| crystal | symmetry | theory | volume [Å³ per atom] | measured |
|---|---|---|---|---|
| MnCsI<sub>2</sub>Br | #108 | r2SCAN+U+rVV10 | 38 | - |
| C<sub>26</sub>H<sub>24</sub>CoF<sub>2</sub>N<sub>8</sub>O<sub>10</sub> | #2 | r2SCAN+rVV10 | 9 | - |
| KB<sub>21</sub>H<sub>18</sub> | #5 | DFT (r2SCAN) | 9 | volume = 9.38 Å³/atom (diffraction) |
| PdKFr<sub>2</sub>F<sub>6</sub> | #139 | DFT (r2SCAN) | 20 | - |
| Cu<sub>3</sub>ErBa<sub>2</sub>O<sub>7</sub> | #47 | DFT (r2SCAN) | 13 | - |
| KCeTiO4 | P4/nmm | r2SCAN+U | 14 | - |
| Rb2PuBr4Cl2 | C2/m | r2SCAN+U | 35 | - |
| C<sub>10</sub>H<sub>8</sub>Br<sub>2</sub>HgN<sub>2</sub>S<sub>2</sub> | #15 | r2SCAN+rVV10 | 14 | - |
| CaAuBi | F-43m | r2SCAN+rVV10 | 27 | volume = 26.80 Å³/atom (diffraction) |
| GaIrHf | #189 | DFT (r2SCAN) | 17 | - |
| C8H15FN6O4S | P-1 | r2SCAN+rVV10 | 9 | - |
| MgZn6V12O24 | P1 | r2SCAN+U | 10 | - |
| Sn<sub>2</sub>Ni<sub>2</sub>La<sub>3</sub> | #71 | DFT (r2SCAN) | 27 | - |
| Co<sub>6</sub>La<sub>12</sub>Te | #204 | DFT (r2SCAN) | 28 | - |
| PaAlBa<sub>2</sub>S<sub>6</sub> | #225 | r2SCAN+rVV10 | 25 | - |
| Tc<sub>2</sub>TaHf | #225 | DFT (r2SCAN) | 16 | - |
| InNb<sub>4</sub>C<sub>2</sub>Sb | #187 | DFT (r2SCAN) | 16 | - |
| PtY<sub>4</sub> | #122 | DFT (r2SCAN) | 31 | - |
| Ba<sub>3</sub>GeO<sub>5</sub> | #160 | DFT (r2SCAN) | 19 | - |
| Ce<sub>3</sub>LiNa<sub>3</sub>S<sub>8</sub> | #166 | DFT (r2SCAN) | 24 | - |
| GaHf<sub>4</sub>C<sub>2</sub> | #63 | DFT (r2SCAN) | 16 | - |
| ZnBaSi<sub>2</sub> | #62 | DFT (r2SCAN) | 23 | - |
| AuTl<sub>2</sub>SbBr<sub>6</sub> | #1 | r2SCAN+rVV10 | 33 | - |
| Np<sub>3</sub>LaCs<sub>4</sub>O<sub>12</sub> | #139 | r2SCAN+U | 17 | - |